Calculated properties

Formula & Symmetry & observed & Functional & Remark & Volume [Å³/atom] \\
\hline
Ba$_5$Zn$_6$ & No. 187 & - & PET-OMat-S (machine-learned potential) & - & 32 \\
TaMo$_2$B$_2$ & No. 127 & - & TM & - & 12 \\
Al5P2Sb3 & I-4m2 & - & SevenNet-l3i5 (machine-learned potential) & - & 26 \\
YAgIn & No. 189 & - & GGA-PBEsol & - & 22 \\
TiVRuSi$_2$ & No. 26 & - & SG4 & - & 14 \\
PrAlO3 & Pm-3m & PrAlO3 (R-3c): volume 10.78 Å³/atom (diffraction) & MS-PBEl & - & 11 \\
V4WIr5 & P4/mmm & - & PET-OMat-S (machine-learned potential) & - & 14 \\
Os$_3$O$_6$Br$_5$Cl & No. 42 & - & rev-vdW-DF2 & doubtful: it relaxed to a cell whose proportions differ from the given one's by over 8% & 21 \\
TiPdSi & No. 62 & - & r2SCAN+D3(BJ) & - & 14 \\
TlSe-type TlInTe$_2$ & No. 140 & volume 32.38 Å³/atom (diffraction) & GGA-PBEsol & - & 31 \\
SrTa$_2$O$_6$ & No. 162 & SrTa2O6 (Pnma): volume 13.12 Å³/atom (diffraction) & HSE & - & 15 \\
BaCaMn$_2$O$_5$ & No. 123 & - & GGA-PBEsol & not the ground state & 12 \\
V$_3$Rh$_5$ & No. 38 & - & r²SCAN & - & 13 \\
ordered In$_{0.5}$Al$_{0.5}$Se$_{0.75}$S$_{0.25}$ & No. 8 & - & r²SCAN & - & 29 \\
SnPb2CdS4 & P4/mmm & - & r²SCAN & - & 25 \\
ordered Mg$_{0.25}$Cd$_{0.5}$Zn$_{0.25}$Te$_{0.5}$S$_{0.5}$ & No. 35 & - & HSE & - & 28 \\